Calculated properties

Experiment gives unstrained AlSb (F-43m) a volume of 28.86 Å³/atom (diffraction). With PET-OMat-S (machine-learned potential), we obtain for wurtzite AlSb (P63mc) (+1% biaxial strain in the (10-10) plane) a mean atomic volume of 31 A^3/atom.
Calculations on a nanosheet of LiO$_{4}$Cl with PBE0@PBE yield an electron affinity of 0.9 eV.
Calculations on a sheet of CaI2 with PET-OMAD-S (machine-learned potential) yield a formation energy per atom of -1.8 eV/atom.
Calculations on monoclinic YScAl$_{4}$N$_{6}$ (Cm, no. 8) (+0.75% isotropic strain within the (001) plane) with r2SCAN yield a unit-cell parameter a of 15.79 Å, a length of lattice vector b of 3.036 Å, a c-axis lattice parameter of 5.344 Å, a mass density of 4.478 g/cm3, a mean nearest-neighbour distance of 2.067 Å and a shortest Sc nearest-neighbour distance of 2.151 Å.
Calculations on Y$_{2}$Mo$_{2}$O$_{7}$ pyrochlore with WC yield a net spin moment of 0.4 Bohr magnetons per atom.
With PBE, we obtain for cubic K$_{4}$SnS$_{4}$ (P-43m, no. 215) (-1.5% isotropic strain within the (001) plane) an electron effective mass m* of 0.42 m_e.
Calculations on rhombohedral GeSi$_{2}$C$_{2}$ (R3m, no. 160) ((0001) in-plane biaxial strain of +1.6%, no out-of-plane cell relaxation) with PBEsol yield a density of electronic states g(E) within roughly 0.2 eV on either side of the Fermi level of 0.124 states/eV per atom, an E$_{strain}$ of 6.651 meV atom⁻¹ and an average in-plane stress (tensile positive) of 5.277 GPa.
Calculations on CdNi2O4 (Fd-3m) (no spin) with PBEsol yield a unit-cell parameter a of 8.435 Å, a mass density of 6.503 g/cm3 and a mean nearest-neighbour distance of 1.973 Å.
Experimentally, Al2Cu (I4/mcm) has a volume of 14.96 Å³/atom (diffraction). Calculations on fluorite-type Al$_{2}$Cu with LDA yield a mean atomic volume of 15 A^3/atom.
Calculations on orthorhombic IrSbS (Pmn2$_{1}$, no. 31) with PBEsol (remark: doubtful: it includes the strain energy of another functional's geometry) yield a formation energy per atom of -0.5 eV/atom.
Calculations on hexagonal SrLa$_{3}$As$_{3}$S (P-6m2, no. 187) with PBEsol yield a mean atomic volume of 33 A^3/atom.
Calculations on rhombohedral Ba$_{2}$BiTaO$_{6}$ (R-3, no. 148) (-1% isotropic strain within the (0001) plane) with revTPSS yield an E$_{strain}$ of 2.379 meV atom⁻¹ and an average in-plane stress (tensile positive) of -2.234 GPa.